Simulation summary

Ti3Te2Se2 [Pm], Br substituting for Se (site 2 of 4), 25% Br
functional: PBEsol
electronic DOS in a window of about ±0.4 eV centered on the Fermi energy: 0.634 states/eV per atom

HfTa4VC4 [P2/m]
functional: optB88-vdW
electronic DOS in a window of about ±0.4 eV centered on the Fermi energy: 0.341 states/eV per atom

Al5InP4Sb2 [P3m1], Se replacing Sb (Se_{Sb}) (next to 1 Al and 3 In), sublattice concentration 1/6
functional: PBEsol
electronic DOS in a window of about ±0.4 eV centered on the Fermi energy: 0.187 states/eV per atom

ZrScBa2O6 [Fm-3m]
functional: r²SCAN+rVV10
electronic DOS in a window of about ±0.4 eV centered on the Fermi energy: 0.706 states/eV per atom

PtRh2Mg5 [Pbam]
functional: vdW-DF-cx
electronic DOS in a window of about ±0.4 eV centered on the Fermi energy: 0.401 states/eV per atom

V15Ru [Pm-3m]
functional: r²SCAN
electronic DOS in a window of about ±0.4 eV centered on the Fermi energy: 1.425 states/eV per atom

ZnMnSc6N2 [R32]
functional: PBEsol+SOC
electronic DOS in a window of about ±0.4 eV centered on the Fermi energy: 0.885 states/eV per atom
maximum local spin moment: 3.287 μB
maximum on-site orbital magnetic moment (absolute value): 0.022 μB
Sc3ZnN–Sc3MnN mixing energy (R-3c endmembers as reference): 13.15 meV per atom

Hf2Ga2Al [P4/mbm], Sc substituting for Hf, 1 in 16
functional: MS-PBEl
electronic DOS in a window of about ±0.4 eV centered on the Fermi energy: 0.418 states/eV per atom

AuIn3Ag12 [Fmm2]
functional: r²SCAN
electronic DOS in a window of about ±0.4 eV centered on the Fermi energy: 0.277 states/eV per atom
Ag3In–Ag3Au mixing energy (Pmmn endmembers as reference): 0.009 meV per atom

Zr4MnRh3 [P4/mmm]
functional: vdW-DF-C09
electronic DOS in a window of about ±0.4 eV centered on the Fermi energy: 0.793 states/eV per atom

Ti10CuSb5 [C2], W substituting for Ti (6-fold site), 1 in 20
functional: AM05
electronic DOS in a window of about ±0.4 eV centered on the Fermi energy: 0.957 states/eV per atom

Pt6PdSn [P4/mmm], Cd substituting for Sn, 1 in 4
functional: r²SCAN+SOC
electronic DOS in a window of about ±0.4 eV centered on the Fermi energy: 0.953 states/eV per atom

Ca4MgGa3 [P4/mmm], neutral Ga vacancy (site 3 of 3), 32-atom cell
functional: LDA
electronic DOS in a window of about ±0.4 eV centered on the Fermi energy: 0.572 states/eV per atom

SnRuU [P31m], In replacing Sn (In_{Sn}), sublattice concentration 1/9
functional: LDA (VWN)
electronic DOS in a window of about ±0.4 eV centered on the Fermi energy: 1.980 states/eV per atom
spin polarisation of the electronic states near the Fermi level: 55.56 %
total magnetic moment per cell: 11.31 μB
maximum local spin moment: 1.331 μB

L12 CuAu3, Lu replacing Au (Lu_{Au}), sublattice concentration 1/24
functional: r²SCAN
electronic DOS in a window of about ±0.4 eV centered on the Fermi energy: 0.304 states/eV per atom

Fe3MnHf4 [P4/mmm], neutral Hf-on-Mn antisite (Hf_{Mn}), 32 atoms per supercell
functional: r²SCAN
remark: doubtful
electronic DOS in a window of about ±0.4 eV centered on the Fermi energy: 0.479 states/eV per atom
spin polarisation of the electronic states near the Fermi level: 18.54 %
total magnetic moment per cell: 1.998 μB
maximum local spin moment: 0.942 μB

Bi2SnGa2 [I4/mmm], In replacing Sn (In_{Sn}), sublattice concentration 1/5
functional: PBEsol
electronic DOS in a window of about ±0.4 eV centered on the Fermi energy: 0.526 states/eV per atom

AlGa7N6As2 [P3m1], Si replacing Ga (Si_{Ga}) (site 4 of 7), sublattice concentration 1/21
functional: HISS
electronic DOS in a window of about ±0.4 eV centered on the Fermi energy: 0.086 states/eV per atom

In3Au8La3 [C2/m], neutral missing Au atom (V_{Au}) (6-fold site), 28 atoms per supercell
functional: mBEEF
electronic DOS in a window of about ±0.4 eV centered on the Fermi energy: 0.528 states/eV per atom

Ti2Si [P31m], neutral missing Si atom (V_{Si}) (site 2 of 2), 27 atoms per supercell
functional: HSE06
electronic DOS in a window of about ±0.4 eV centered on the Fermi energy: 0.491 states/eV per atom

Nb2WMo4 [R3m], Mn substituting for Mo (next to 4 Mo and 4 Nb), 1 in 16
functional: BEEF-vdW
electronic DOS in a window of about ±0.4 eV centered on the Fermi energy: 0.557 states/eV per atom

GaCa3N [Pm-3m], O replacing N (O_{N}), sublattice concentration 1/7
functional: r²SCAN+D3(BJ)
remark: doubtful: the average over energy may be far from the value at the Fermi level itself, and can even change the other way
electronic DOS in a window of about ±0.4 eV centered on the Fermi energy: 0.620 states/eV per atom

Al2ZnCu4Mn [P4/mmm], Hg replacing Al (Hg_{Al}) (next to 8 Cu and 4 Mn), sublattice concentration 1/8
functional: PBEsol
electronic DOS in a window of about ±0.4 eV centered on the Fermi energy: 0.386 states/eV per atom
spin polarisation of the electronic states near the Fermi level: -23.82 %
total magnetic moment per cell: 13.09 μB
maximum local spin moment: 3.286 μB

NiSe2 [I4_1/amd], Fe replacing Ni (Fe_{Ni}), sublattice concentration 1/8
functional: r²SCAN
electronic DOS in a window of about ±0.4 eV centered on the Fermi energy: 0.448 states/eV per atom
spin polarisation of the electronic states near the Fermi level: -7.45 %
total magnetic moment per cell: 1.875 μB
maximum local spin moment: 2.267 μB

antiperovskite InCo3N
functional: r²SCAN+rVV10
electronic DOS in a window of about ±0.4 eV centered on the Fermi energy: 0.409 states/eV per atom
spin polarisation of the electronic states near the Fermi level: -53.10 %
maximum local spin moment: 1.117 μB

Hf2Al2Ti2C5 [R-3m], B replacing C (B_{C}) (5-fold site), sublattice concentration 1/15
functional: GAM
electronic DOS in a window of about ±0.4 eV centered on the Fermi energy: 0.190 states/eV per atom

Al5W [P6_322], Mg replacing W (Mg_{W}), sublattice concentration 1/8
functional: r²SCAN+SOC
electronic DOS in a window of about ±0.4 eV centered on the Fermi energy: 0.255 states/eV per atom

Li3LaNb4O12 [Im-3], Bi substituting for Nb, 1 in 8
functional: BEEF-vdW
electronic DOS in a window of about ±0.4 eV centered on the Fermi energy: 0.121 states/eV per atom

FeSc3C3 [Cmcm]
functional: HSE06
electronic DOS in a window of about ±0.4 eV centered on the Fermi energy: 0.220 states/eV per atom
spin polarisation of the electronic states near the Fermi level: 56.64 %
maximum local spin moment: 2.594 μB

Co2FeAl [Fm-3m]
functional: r²SCAN
electronic DOS in a window of about ±0.4 eV centered on the Fermi energy: 0.371 states/eV per atom
spin polarisation of the electronic states near the Fermi level: 1.24 %
maximum local spin moment: 2.947 μB
measured: CoFe0.5Al0.5 (Pm-3m): ordered moment 2.68 μB (film, 10 nm, for Fe, 300 K, XMCD sum rules)

NbMo3Se7Te [P1], W substituting for Mo (next to 5 Se and 1 Te), 1 in 6
functional: rVV10
electronic DOS in a window of about ±0.4 eV centered on the Fermi energy: 0.415 states/eV per atom

Pt8Al2Si [P-1], Cu substituting for Pt (10-fold site), 1 in 24
functional: PBEsol
electronic DOS in a window of about ±0.4 eV centered on the Fermi energy: 0.407 states/eV per atom